Computed values

formula	space group	system	functional	result	experiment
Cs₂MgO₂	Ibam	(110) slab	HSE06, as a correction to r2SCAN	ionisation energy (IE) of the most stable crystal face calculated with HSE06 2.23 eV; electron affinity (EA) from the HSE06 hybrid functional -1.05 eV	-
Hf4AsTe7	P3m1	-	r²SCAN	bulk elastic modulus 23 GPa	-
ferric oxide	Pbca	-	r²SCAN	net magnetization 0.00 Bohr magnetons per atom	Fe2O3 (γ (maghemite), cubic): saturation moment per atom 0.48 μB
layered perovskite strontium orthotitanate	-	-	r²SCAN	theoretical density 5.01 g/cm3; energy relative to competing phases -11 meV per atom; atomization energy per atom 6.15 eV atom⁻¹	density 4.7 g/cm³
Pb2HfO6	Pbcn	-	r2SCAN+rVV10	shear elastic modulus 57 GPa; modulus of elasticity 152 GPa	-
MgIr2O6	P42/mnm	-	r²SCAN	shear elastic modulus 99 GPa; modulus of elasticity 259 GPa	-
Ca₂₃CeW₇PoO₄₈	P1̄	-	r²SCAN	net magnetization 0.00 Bohr magnetons per atom	-
AgIn8GaAl6O24	P-6m2	-	r2SCANh	calculated band-gap energy 1.64 eV	-
Nb₄WSiB₂	I4/mcm	(001) slab	r²SCAN	work function φ 4.48 eV	-
Ti₂Fe₃Si	P6₃/mmc	-	r²SCAN	ΔE_f -0.48 eV atom⁻¹	Ti2Fe3Si (alloy, P63/mmc): formation enthalpy -335.4 kJ/mol (isoperibolic calorimetry)
Ti₈Pt₈InSi₇	F4̄3m	-	PBEsol	net magnetization 0.00 Bohr magnetons per atom	-
Zr₃Ru₂Ag₂	I4/mmm	-	r²SCAN	shear elastic modulus 51 GPa; modulus of elasticity 137 GPa	-